PBEsol run on GeSiS4 (space group I-4), +2% biaxial strain in the (001) plane finished: volume = 22.9 Å³ per atom
GFN1-xTB (tight binding) run on ordered Si0.375Ge0.625 (space group Cm), +1% isotropic strain within the (001) plane finished: volume = 23.6 Å³ per atom
LDA run on KNbO3 (space group Pm-3m), under uniaxial strain of +2.4% in the [111] direction finished: volume = 12.5 Å³ per atom; vs measured: unstrained KNbO3 (P4mm): volume = 12.98 Å³/atom (diffraction)
PBEsol run on CuZr (space group Cm), under uniaxial strain of +2.4% in the [100] direction finished: volume = 17.0 Å³ per atom
PBE run on BiCs2F6Rb (space group Fm-3m) finished: volume = 24.8 Å³ per atom; vs measured: volume = 22.96 Å³/atom (diffraction)
r2SCAN run on B20 OsSi finished: volume = 13.5 Å³ per atom; vs measured: volume = 13.22 Å³/atom (diffraction)
PBEsol run on AsBInP (space group Pm) finished: volume = 18.8 Å³ per atom
PBE run on ordered Ge0.4Si0.6 (space group R-3m) finished: volume = 21.7 Å³ per atom
PBEsol run on FeB-type NiY, at p = 10 GPa finished: volume = 17.5 Å³ per atom; vs measured: NiY (Pnma) at ambient pressure: volume = 20.34 Å³/atom (diffraction)
PBE run on delafossite PdCoO2 (space group R-3m) finished: volume = 10.5 Å³ per atom
r2SCAN run on Co7Ge3Si3Ti4 (space group R3m), at p = 4 GPa finished: volume = 12.2 Å³ per atom
RPBE run on ordered Al0.75Ga0.25P0.5As0.5 (space group Fmm2) finished: volume = 22.8 Å³ per atom
PBE+D3(BJ) run on CS2Ti2 (space group I4/mmm), +1% isotropic strain within the (001) plane finished: volume = 16.7 Å³ per atom
PBEsol run on CHf4N2 (space group Cmme), at p = 5 GPa finished: volume = 13.0 Å³ per atom
r2SCAN run on zincblende GaP finished: volume = 20.2 Å³ per atom; vs measured: volume = 20.24 Å³/atom (diffraction)
optB88-vdW run on YPtBi (space group F-43m), -2% uniaxial strain along [111] finished: volume = 25.5 Å³ per atom
LDA run on ordered Sn0.5Ge0.5Se0.5Te0.5 (space group Pm) finished: volume = 26.2 Å³ per atom
PET-OMAD-S+D3(BJ) (machine-learned potential) run on As3In6P2Sb (space group P31m), under uniaxial strain of -2% in the [0001] direction finished: volume = 27.0 Å³ per atom
PW91 run on MoB2 (space group P63/mmc) finished: volume = 9.2 Å³ per atom; vs measured: MoB2 (P6/mmm): volume = 8.36 Å³/atom (diffraction)
PBE run on CrNaO2 (space group C2/m) finished: volume = 10.4 Å³ per atom
PBEsol run on Cd3Tl (space group R-3m) finished: volume = 23.1 Å³ per atom
PBEsol run on Cs2LiSbCl6 (space group P4/mmm), P4/mmm order with 33% unlike pairs finished: volume = 29.7 Å³ per atom
PBE run on GeHfO4 (space group P-4m2) finished: volume = 10.8 Å³ per atom; vs measured: GeHfO4 (I41/a): volume = 10.34 Å³/atom (diffraction)
GFN1-xTB (tight binding) run on SnSi3 (space group R3) finished: volume = 23.9 Å³ per atom
PBE run on Cr3Sc2Si5 (space group Ibam) finished: volume = 14.8 Å³ per atom
PBEsol run on HfTi3N4 (space group Cmmm) finished: volume = 9.9 Å³ per atom
PBE run on W (space group Im-3m) finished: volume = 16.0 Å³ per atom; vs measured: volume = 15.85 Å³/atom (diffraction)
PBE run on NbAu (space group P4/mmm) finished: volume = 18.1 Å³ per atom
MACE-MPA-0 (machine-learned potential) run on CdMg2O6Zn3 (space group Cm) finished: volume = 13.0 Å³ per atom
PBE+D3(BJ) run on BrSSb (space group Pnma), +1.2% isotropic strain within the (100) plane finished: volume = 26.5 Å³ per atom; vs measured: unstrained BrSSb (Pnma): volume = 26.01 Å³/atom (diffraction)
PBE run on TiTa3N4 (space group R-3m), at 2 GPa finished: volume = 10.4 Å³ per atom
PBE+D3(BJ) run on CuSnO2 (space group P4/nmm) finished: volume = 14.4 Å³ per atom